Calculated properties

## tetragonal silver gallium sulfide
DFT (LDA) results
volume: 20.5 Å³ per atom
lab value: volume = 21.15 Å³/atom (diffraction)

## cubic Be4TeSe3 (P-43m)
DFT-PBEsol results
volume: 18.2 Å³ per atom

## germanium-IV
MACE-MPA-0 (machine-learned potential) results
volume: 21.7 Å³ per atom
lab value: Ge (Fd-3m): volume = 22.63 Å³/atom (298 K, diffraction)

## awaruite (FeNi3)
EAM (force field) results
volume: 10.4 Å³ per atom
lab value: volume = 11.14 Å³/atom (diffraction)

## monoclinic KYSO (P2/m)
MACE-MPA-0 (machine-learned potential) results
volume: 22.5 Å³ per atom

## monoclinic SiGe5 (P2_1)
DFT-PBEsol results
volume: 19.9 Å³ per atom

## trigonal CoCuAl3 (P3m1)
EAM (force field) results
volume: 15.7 Å³ per atom

## eta-AuSn4 (Ccce)
DFT-PBE results
volume: 26.2 Å³ per atom
lab value: AuSn4 (Aea2): volume = 24.84 Å³/atom (diffraction)

## tetragonal RuNiAl2 (P4/mmm)
DFT-PBE results
volume: 12.9 Å³ per atom

## orthorhombic TaTiZnSi (Fmmm)
AM05 results
volume: 14.7 Å³ per atom

## rock salt tin selenide (Fm-3m)
SevenNet-0 (machine-learned potential) results
volume: 27.8 Å³ per atom
lab value: volume = 27.27 Å³/atom (diffraction)

## monoclinic V2WO8 (P2)
LAK results
volume: 13.1 Å³ per atom

## trigonal GeSi3C3Sn (P3m1)
DFT-PBEsol results
volume: 14.0 Å³ per atom

## rhombohedral Na2TaNbO6 (R3)
SevenNet-l3i5+D3(BJ) (machine-learned potential) results
volume: 12.1 Å³ per atom

## CdZnSe2 (P3m1)
DFT (LDA) results
volume: 24.6 Å³ per atom

## tetragonal AlIn3 (I4/mmm)
DFT (LDA) results
volume: 22.9 Å³ per atom